Q: What does revTPSS give for BaFeZnAs<sub>2</sub> (P4/nmm)?
A: The volume is 21.2 Å³ per atom.

Task: estimate the r2SCAN+rVV10 result for Si<sub>2</sub>O<sub>3</sub>NH (P2<sub>1</sub>).
Answer: density 2.45 g/cm³, energy above competing phases 16 meV/atom and cohesive energy 5.86 eV/atom

Q: What does r2SCAN+rVV10 give for La2PdAg2Bi4 (P4/nmm)?
A: The density is 9.90 g/cm³, the energy above competing phases is 103 meV/atom, the cohesive energy is 3.85 eV/atom and the states at Fermi level is 0.34 per eV per atom.

Task: estimate the r2SCAN+DMFT at 600 K, paramagnetic result for Mg<sub>5</sub>Nb<sub>3</sub>O<sub>12</sub> (R3c) (double counting: following, bands: r2scan, kelvin: 600).
Answer: paramagnet's gap by DMFT 0.0 eV, mass enhancement by DMFT 1.35, electronic heat capacity coefficient γ by DMFT, per formula unit 29.8 mJ/(mol K²), paramagnet's largest lasting local moment along one axis by DMFT 0.27 μB and largest instantaneous local moment along one axis by DMFT 1.38 μB

Task: estimate the r2SCAN result for ZrTiCrMn<sub>3</sub> (P6<sub>3</sub>mc).
Answer: formation energy -0.10 eV per atom

Q: What does r2SCAN give for ordered K<sub>0.75</sub>Na<sub>0.25</sub>AgNO<sub>3</sub>F (P1)?
A: The net magnetic moment is 0.00 μB per atom.

Q: What does HSE06 give for copper oxysulfate (Cu<sub>2</sub>O(SO<sub>4</sub>)) (Fddd)?
A: The volume is 11.2 Å³ per atom.
Measurements on Cu2O(SO4) (C2/m) find a volume of 11.94 Å³/atom (diffraction).

Task: estimate the r2SCAN+rVV10 result for ZrCoNi<sub>2</sub>P (Pmma) (remark: the magnetic order is undecided).
Answer: net magnetic moment 0.00 μB per atom

Task: estimate the r2SCAN+rVV10 result for AgSbTe3 (P63/mmc).
Answer: volume 29.5 Å³ per atom

Task: estimate the r2SCAN+U+rVV10 result for Ni<sub>2</sub>SnO<sub>5</sub> (C2/m).
Answer: formation energy -1.10 eV per atom

Q: What does PBEsol+DMFT at 600 K, paramagnetic give for iron(II) oxide (FeO) (I-4m2) (double counting: following, bands: pbesol, kelvin: 600)?
A: The gap of the paramagnet by DMFT is 1.3 eV, the paramagnet's largest lasting local moment along one axis by DMFT is 3.83 μB and the largest instantaneous local moment along one axis by DMFT is 3.85 μB.

Task: estimate the r2SCAN+rVV10 result for RuIrO<sub>5</sub> (Pmn2<sub>1</sub>).
Answer: net magnetic moment 0.00 μB per atom

Task: estimate the r2SCAN result for VCoRhSn (F-43m).
Answer: volume 14.5 Å³ per atom

Q: What does r2SCAN+U+rVV10 give for Ni<sub>18</sub>O<sub>17</sub>(OH)<sub>2</sub> (R-3m)?
A: The net magnetic moment is 0.00 μB per atom.

Task: estimate the r2SCAN, from the elastic constants result for monoclinic zirconia (P2<sub>1</sub>/c).
Answer: longitudinal sound speed of a polycrystal 7.34 km/s, shear sound speed of a polycrystal 3.98 km/s and Debye temperature from the elastic constants 574 K
Measurements on ZrO2 (phase not stated) find a longitudinal speed of sound of 7020 m/s (ceramic, sample density 5.70 g/cm3) and a transverse speed of sound of 3660 m/s (ceramic, sample density 5.70 g/cm3).

Q: What does r2SCAN+rVV10 give for chromium(II) chloride (CrCl<sub>2</sub>) (P2<sub>1</sub>/c)?
A: The volume is 21.2 Å³ per atom.
In experiments on CrCl2 (Pnnm), the volume is 22.88 Å³/atom (diffraction).

Q: What does r2SCAN give for Zn<sub>2</sub>Ru<sub>2</sub>O<sub>5</sub> (P1)?
A: The volume is 11.3 Å³ per atom.

Q: What does r2SCAN give for Ca<sub>3</sub>Si<sub>2</sub>As<sub>2</sub>S<sub>10</sub> (P2<sub>1</sub>2<sub>1</sub>2<sub>1</sub>) (non-spin-polarized)?
A: The formation energy is -1.17 eV per atom.

Task: estimate the r2SCAN result for Mo<sub>3</sub>Ge<sub>2</sub> (Cmme).
Answer: net magnetic moment 0.00 μB per atom

Task: estimate the r2SCAN result for K5SiN3 (P-4m2) (remark: the magnetic order is undecided).
Answer: net magnetic moment 0.04 μB per atom

Task: estimate the r2SCAN result for Li<sub>5</sub>Cd<sub>4</sub>In<sub>2</sub>VS<sub>12</sub> (P-4).
Answer: volume 23.0 Å³ per atom

Task: estimate the r2SCAN result for NaGaAl<sub>2</sub>As<sub>2</sub>Se<sub>2</sub> (P-4m2).
Answer: volume 24.8 Å³ per atom

Q: What does r2SCAN give for MnCo2Ir (Cmcm)?
A: The density is 11.93 g/cm³, the energy above competing phases is 94 meV/atom, the cohesive energy is 5.09 eV/atom and the states at Fermi level is 0.42 per eV per atom.

Q: What does r2SCAN give for Fe<sub>2</sub>Al<sub>2</sub>Si<sub>3</sub> (P-1)?
A: The formation energy is -0.20 eV per atom.

Q: What does r2SCAN give for a (11-21)-oriented surface of Nb3Mn3ZnGeSi (P-6)?
A: The surface energy is 1.97 J/m².

Task: estimate the HSE06 result for MgZrN<sub>2</sub> (I4<sub>1</sub>/amd).
Answer: calculated band gap 1.60 eV

Q: What does r2SCAN give for CoGeS<sub>3</sub> (C222<sub>1</sub>)?
A: The bulk modulus is 41 GPa.

Task: estimate the diffusion Monte Carlo on cohesion (with LDA's fixed nodes, against r2SCAN+rVV10) result for B<sub>4</sub>AsP<sub>3</sub> (P-43m).
Answer: correction by diffusion Monte Carlo to the cohesive energy -0.20 eV per atom

Task: estimate the r2SCAN result for FeCuC (R-3m).
Answer: density 6.00 g/cm³, energy above competing phases 257 meV/atom, cohesive energy 5.13 eV/atom and states at Fermi level 0.38 per eV per atom

Q: What does HSE06 give for disilicon dinitride oxide (Si<sub>2</sub>ON<sub>2</sub>) (Cmc2<sub>1</sub>)?
A: The calculated least direct gap is 6.68 eV.

Task: estimate the r2SCAN+rVV10 result for CuGe<sub>2</sub>Sb<sub>2</sub> (P3).
Answer: net magnetic moment 0.00 μB per atom

Task: estimate the r2SCAN result for Y<sub>6</sub>Fe<sub>3</sub>Ni (Cm).
Answer: net magnetic moment 0.00 μB per atom